Simulation summary

LAK run on zinc aluminate spinel finished: volume per atom = 10 Å³ per atom; vs experimental value: volume = 9.44 Å³/atom (diffraction)
vdW-DF2 run on 9R-BaRuO3 (R-3m) finished: volume per atom = 15 Å³ per atom; vs experimental value: volume = 13.78 Å³/atom (diffraction)